Computed values

- BeNi (Pm-3m, no. 221): CHGNet 0.3.0 (machine-learned potential) (remark: without LO-TO splitting) maximum zone-center phonon frequency (no LO-TO splitting) 262 cm^-1
- GaBO3 (R-3c), on the lattice of InBO3: GGA-PBE (remark: without LO-TO splitting) maximum zone-center phonon frequency (no LO-TO splitting) 1068 cm^-1
- SnHfO4 (Cmmm, no. 65): GGA-PBEsol (remark: without LO-TO splitting) maximum zone-center phonon frequency (no LO-TO splitting) 769 cm^-1
- GeSi2 (I-4m2, no. 119), +1% (001) biaxial strain: GFN1-xTB (tight binding) (remark: without LO-TO splitting) maximum zone-center phonon frequency (no LO-TO splitting) 425 cm^-1
- MnCoPt3Ni3 (P-4m2): SevenNet-l3i5 (machine-learned potential) (remark: without LO-TO splitting) maximum zone-center phonon frequency (no LO-TO splitting) 254 cm^-1
- BaHg (Pm-3m): r²SCAN (remark: without LO-TO splitting) maximum zone-center phonon frequency (no LO-TO splitting) 72 cm^-1
- red copper oxide (Cu2O) (Pn-3m, no. 224), +0.75% (001) biaxial strain: rigid-ion Morse (force field) (remark: without LO-TO splitting) maximum zone-center phonon frequency (no LO-TO splitting) 713 cm^-1 [experiment: unstrained Cu2O (cuprite, Pn-3m): highest zone-centre phonon = 605 cm⁻¹ (single crystal, infrared reflectance with Kramers-Kronig transformation)]
- SnSSe (P-3m1, no. 164): optB88-vdW (remark: without LO-TO splitting) maximum zone-center phonon frequency (no LO-TO splitting) 304 cm^-1
- InAl2Sb2As (Imm2, no. 44): GGA-PBEsol (remark: without LO-TO splitting) maximum zone-center phonon frequency (no LO-TO splitting) 344 cm^-1
- MAX-phase Nb2CGa: GGA-PBEsol (remark: without LO-TO splitting) maximum zone-center phonon frequency (no LO-TO splitting) 657 cm^-1
- La2CoHfO6 (P4/mmm, no. 123): MACE-MPA-0 (machine-learned potential) (remark: without LO-TO splitting) maximum zone-center phonon frequency (no LO-TO splitting) 680 cm^-1
- MgZn2S2Se (P3m1, no. 156), -3% (0001) biaxial strain: GGA-PBE (remark: without LO-TO splitting) maximum zone-center phonon frequency (no LO-TO splitting) 361 cm^-1
- Ba2GaTaO6 (P4/mmm, no. 123): GGA-PBE (remark: without LO-TO splitting) maximum zone-center phonon frequency (no LO-TO splitting) 680 cm^-1
- ZrNbTi2Ge2Si6 (C2): PET-OMat-S (machine-learned potential) (remark: without LO-TO splitting) maximum zone-center phonon frequency (no LO-TO splitting) 381 cm^-1
- Bi3Sb (R3m, no. 160), +0.5% (0001) biaxial strain: PBEsol+D3(BJ) (remark: without LO-TO splitting) maximum zone-center phonon frequency (no LO-TO splitting) 131 cm^-1
- ZrGeTe (P4/nmm, no. 129), +1.2% uniaxial strain parallel to [001]: r²SCAN+rVV10 (remark: without LO-TO splitting) maximum zone-center phonon frequency (no LO-TO splitting) 237 cm^-1